DFT results

According to PBEsol, B2 RhY (#221) (remark: doubtful) has an average DOS within approximately ±0.2 eV of the Fermi level of 0.386 states/eV per atom and an average vF of 3.920 10⁵ m/s.
According to r2SCAN, W2RuAl5 (#123) has an average DOS within approximately ±0.2 eV of the Fermi level of 0.523 states/eV per atom.
According to r2SCAN, NbVC (#156) has an average DOS within approximately ±0.2 eV of the Fermi level of 0.407 states/eV per atom, an average vF of 2.624 10⁵ m/s, a polarization-averaged intraband plasma energy of 2.765 eV, an intraband plasma energy for polarisation parallel to the basal plane of 2.675 eV, a c-axis unscreened plasma energy of 2.937 eV and a mean ρ0 × λ over crystal directions of 24.52 10⁻¹⁶ Ω m².
According to LDA, Cu3Sn (#225) (lattice parameters set to Cu3Al values) has an average DOS within approximately ±0.2 eV of the Fermi level of 0.185 states/eV per atom and an average vF of 13.38 10⁵ m/s.
At the r2SCAN level, hexagonal hafnium diboride (-2.4% [0001] uniaxial strain) shows an average DOS within approximately ±0.2 eV of the Fermi level of 0.102 states/eV per atom, a polarization-averaged intraband plasma energy of 4.780 eV, an intraband plasma energy for polarisation parallel to the basal plane of 4.897 eV, a c-axis unscreened plasma energy of 4.535 eV, a mean ρ0 × λ over crystal directions of 22.11 10⁻¹⁶ Ω m² and a basal-plane ρλ of 20.85 10⁻¹⁶ Ω m².
At the PBE level, rock-salt scandium monoselenide shows an average DOS within approximately ±0.2 eV of the Fermi level of 0.640 states/eV per atom, an average vF of 6.271 10⁵ m/s, a polarization-averaged intraband plasma energy of 5.839 eV and a mean ρ0 × λ over crystal directions of 9.554 10⁻¹⁶ Ω m².
At the PBEsol level, YB2C2 (#127) shows an average DOS within approximately ±0.2 eV of the Fermi level of 0.176 states/eV per atom, a GH of 132.7 GPa, a Young's modulus E in the Hill approximation of 321.7 GPa, a stiffness matrix element C11 of 537.7 GPa, a stiffness matrix element C12 of 213.9 GPa and a stiffness matrix element C13 of 41.71 GPa. Measurements on YB2C2 (P4/mbm) find a shear modulus of 87 GPa (polycrystal) and a Young's modulus of 207 GPa (polycrystal).
At the PW91 level, TiN (titanium(III) nitride) (lattice parameters set to TiC values) shows an average DOS within approximately ±0.2 eV of the Fermi level of 0.467 states/eV per atom and an average vF of 6.521 10⁵ m/s.
At the PBEsol level, Pb (Fm-3m) (at 1 GPa) shows an average DOS within approximately ±0.2 eV of the Fermi level of 0.485 states/eV per atom, an average vF of 14.48 10⁵ m/s, a GH of 13.25 GPa, a Young's modulus E in the Hill approximation of 36.63 GPa, a stiffness matrix element C11 of 60.30 GPa and a stiffness matrix element C12 of 47.62 GPa. In the lab, Pb (Fm-3m) shows a C11 of 49.5 GPa (at room temperature, on a single crystal). In the lab, Pb (Fm-3m) at ambient pressure shows a shear modulus of 5.5 GPa (typical value) and a Young's modulus of 16 GPa (thin rod). In the lab, Pb (fcc, Fm-3m) at ambient pressure shows a C12 of 42.31 GPa (single crystal, 296 K).
According to LDA, L12 Ni3Ge (#221) (+0.8% [111] uniaxial strain) (remark: doubtful) has an average DOS within approximately ±0.2 eV of the Fermi level of 0.467 states/eV per atom.
According to PBEsol, NaAlSi (#129) (-1% biaxial strain parallel to (001)) has an average DOS within approximately ±0.2 eV of the Fermi level of 0.155 states/eV per atom, a polarization-averaged intraband plasma energy of 1.861 eV, an intraband plasma energy for polarisation parallel to the basal plane of 2.259 eV, a c-axis unscreened plasma energy of 0.423 eV, a mean ρ0 × λ over crystal directions of 61.03 10⁻¹⁶ Ω m² and a basal-plane ρλ of 42.66 10⁻¹⁶ Ω m².
At the LDA level, PdCd (P4/mmm) shows an average DOS within approximately ±0.2 eV of the Fermi level of 0.246 states/eV per atom and an average vF of 11.04 10⁵ m/s.
According to LDA, WC-type tantalum(III) nitride (+4.5% [0001] uniaxial strain) has an average DOS within approximately ±0.2 eV of the Fermi level of 0.034 states/eV per atom, an E(ε) − E(0) of 50.66 meV/atom and a uniaxial normal stress (compression negative) of 34.12 GPa.
According to r2SCAN, IrAu (#187) has an average DOS within approximately ±0.2 eV of the Fermi level of 0.956 states/eV per atom, an average vF of 4.461 10⁵ m/s, a spin polarisation of the electronic states near the Fermi level of -29.52 %, a maximum site-projected spin moment of 0.519 μB, a polarization-averaged intraband plasma energy of 6.837 eV and an intraband plasma energy for polarisation parallel to the basal plane of 7.066 eV.
At the SCAN level, ZrWC2 (P-6m2) shows an average DOS within approximately ±0.2 eV of the Fermi level of 0.152 states/eV per atom and an average vF of 5.408 10⁵ m/s.
According to r2SCAN, Be (beryllium) (#194) (-1.5% biaxial strain parallel to (10-10)) has an average DOS within approximately ±0.2 eV of the Fermi level of 0.057 states/eV per atom, a polarization-averaged intraband plasma energy of 6.002 eV, a mean ρ0 × λ over crystal directions of 18.50 10⁻¹⁶ Ω m², an E(ε) − E(0) of 4.062 meV/atom and a half-trace of the in-plane stress tensor (compression negative) of -5.516 GPa.
At the PBE level, ZrC2 (#191) shows an average DOS within approximately ±0.2 eV of the Fermi level of 0.317 states/eV per atom and an average vF of 8.143 10⁵ m/s.
According to PBEsol, TaRhCo2 (#123) has an average DOS within approximately ±0.2 eV of the Fermi level of 0.838 states/eV per atom and an average vF of 3.082 10⁵ m/s.
According to PBEsol, TaV2 Laves phase (#227) (+3% biaxial strain parallel to (001)) has an average DOS within approximately ±0.2 eV of the Fermi level of 1.186 states/eV per atom, a polarization-averaged intraband plasma energy of 3.159 eV, an intraband plasma energy for polarisation parallel to the basal plane of 3.049 eV, a c-axis unscreened plasma energy of 3.369 eV, a mean ρ0 × λ over crystal directions of 10.49 10⁻¹⁶ Ω m² and a basal-plane ρλ of 11.38 10⁻¹⁶ Ω m².
According to WC, W3Mo (Pm-3m) has an average DOS within approximately ±0.2 eV of the Fermi level of 1.273 states/eV per atom and an average vF of 4.295 10⁵ m/s.
At the PBE level, hcp rhenium ((10-10)-plane biaxial strain: +3%, cell clamped out of plane) shows an average DOS within approximately ±0.2 eV of the Fermi level of 0.866 states/eV per atom, an E(ε) − E(0) of 66.44 meV/atom and a half-trace of the in-plane stress tensor (compression negative) of 22.15 GPa.
At the PBE level, Ti2CN (P4/mmm) (on the lattice of Zr2CN) shows an average DOS within approximately ±0.2 eV of the Fermi level of 0.445 states/eV per atom and an average vF of 4.621 10⁵ m/s.
According to RPBE, α-ditantalum carbide (#164) (-2.4% biaxial strain parallel to (0001)) has an average DOS within approximately ±0.2 eV of the Fermi level of 0.226 states/eV per atom, an E(ε) − E(0) of 29.25 meV/atom and a half-trace of the in-plane stress tensor (compression negative) of -14.12 GPa.
According to r2SCAN, Ga2Se3 (gallium sesquiselenide) (#12) has an average DOS within approximately ±0.2 eV of the Fermi level of 0.086 states/eV per atom.